Crystal & Space group & System & Theory & Calculated bandgap energy [eV] & experiment \\
\hline
Sn & Pm-3n & - & OFR2 & 0.00 & Sn (α): band gap = 0.0 eV (0 K, direct) \\
SrSiF & R$\bar{3}$m & - & DFT-HSE06 & 0.93 & - \\
Ba2NiPtSe6 & P-3m1 & - & MN15-L & 0.00 & - \\
B20 AlPt & - & uniaxial [110] strain of +1.5%, laterally clamped & DFT-HSE06 & 0.00 & unstrained AlPt (cubic chiral B20 (FeSi type), P213): band gap = 0 eV (metallic, no gap) \\